DFT results

In the lab, TlInSe2 (I4/mcm) shows a volume of 27.77 Å³/atom (diffraction). Calculations on TlInSe2 (thallium indium diselenide) in Fd-3m with r²SCAN yield a volume of 27 Å³/atom.

Calculations on V2Os7C in P-6m2 with r²SCAN (remark: the magnetic order is undecided) yield a magnetic moment of 0.0 μB/atom.